We ran r²SCAN+U on Na3Cr(BO3)(PO4) in P2_1/m, No. 11 and found that its V/N is 11.4 Å^3/atom. We ran r2SCAN meta-GGA on Cu3RhF8 in C222 and found that its V/N is 13.1 Å^3/atom. When Cr2Pd9Bi in P4/mmm is calculated with r2SCAN meta-GGA, the V/N is 15.6 Å^3/atom. When VWMoMn in F-43m, No. 216 is calculated with r2SCAN meta-GGA, the V/N is 14.4 Å^3/atom. We ran r²SCAN+rVV10 on P2Te2S9 in Cc, No. 9 and found that its V/N is 24.2 Å^3/atom. When MnAu4 in C2/m, No. 12 is calculated with r2SCAN meta-GGA, the V/N is 17.3 Å^3/atom. We ran r2SCAN meta-GGA on Cs3GdV2O8 in P-3m1, No. 164 and found that its V/N is 19.4 Å^3/atom. When YMgAuZn in F-43m is calculated with r2SCAN meta-GGA, the V/N is 20.0 Å^3/atom. We ran r2SCAN meta-GGA on Mn3Sn2S2 in R-3m, No. 166 and found that its V/N is 19.4 Å^3/atom. We ran r2SCAN meta-GGA on La5Ir3Al2 in I2_13, No. 199 and found that its V/N is 25.2 Å^3/atom. We ran r2SCAN meta-GGA on Zr6PtAl2 in P-62m and found that its V/N is 21.0 Å^3/atom. When V2Ni8Pd in P-1, No. 2 is calculated with r2SCAN meta-GGA, the V/N is 11.2 Å^3/atom. We ran r2SCAN meta-GGA on CrMnRh2 in Cmmm, No. 65 and found that its V/N is 13.6 Å^3/atom. We ran r²SCAN+rVV10 on C10H19NO in P21 and found that its V/N is 7.5 Å^3/atom. We ran r2SCAN meta-GGA on FeCo4Ni7 in P-1, No. 2 and found that its V/N is 10.7 Å^3/atom. When YScRhZn in F-43m is calculated with r2SCAN meta-GGA, the V/N is 19.3 Å^3/atom. We ran r²SCAN+rVV10 on K5ZnO2Te in P4/mmm, No. 123 and found that its V/N is 29.1 Å^3/atom. We ran r2SCAN meta-GGA on Sc2SbO in Pmmn, No. 59 and found that its V/N is 18.0 Å^3/atom. When LaTaSn in P4/nmm, No. 129 is calculated with r2SCAN meta-GGA, the V/N is 26.5 Å^3/atom. When Mg2Ni7 in C2/m, No. 12 is calculated with r2SCAN meta-GGA, the V/N is 12.2 Å^3/atom. We ran r2SCAN meta-GGA on Ag2MoO5 in C2/c, No. 15 and found that its V/N is 15.3 Å^3/atom. We ran r²SCAN+rVV10 on Ba8Au2O in C2/m, No. 12 and found that its V/N is 44.4 Å^3/atom. We ran r2SCAN meta-GGA on Y3Cu6Sn5 in Immm, No. 71 and found that its V/N is 19.3 Å^3/atom. When Hf10RuSb5 in I422, No. 97 is calculated with r2SCAN meta-GGA, the V/N is 21.0 Å^3/atom. When EuBN2 in R-3c, No. 167 is calculated with r2SCAN meta-GGA, the V/N is 11.9 Å^3/atom. As measured, it has a volume of 11.67 Å³/atom (293 K, diffraction). When FrLiS in P4/nmm, No. 129 is calculated with r²SCAN+rVV10, the V/N is 26.8 Å^3/atom. When LiSb2F7 in Pnma is calculated with r²SCAN+rVV10, the V/N is 14.2 Å^3/atom. When MoAl2 in Cmcm, No. 63 is calculated with r2SCAN meta-GGA, the V/N is 15.0 Å^3/atom. We ran r²SCAN+rVV10 on LiYUSe4 in Imma, No. 74 and found that its V/N is 28.3 Å^3/atom. We ran r²SCAN+rVV10 on K2Ag2PuTe4 in C2/m, No. 12 and found that its V/N is 31.4 Å^3/atom. When KNpVCl6 in P-31c, No. 163 is calculated with r²SCAN+U, the V/N is 30.5 Å^3/atom. We ran r2SCAN meta-GGA on NbNiZn in Pmma, No. 51 and found that its V/N is 13.9 Å^3/atom.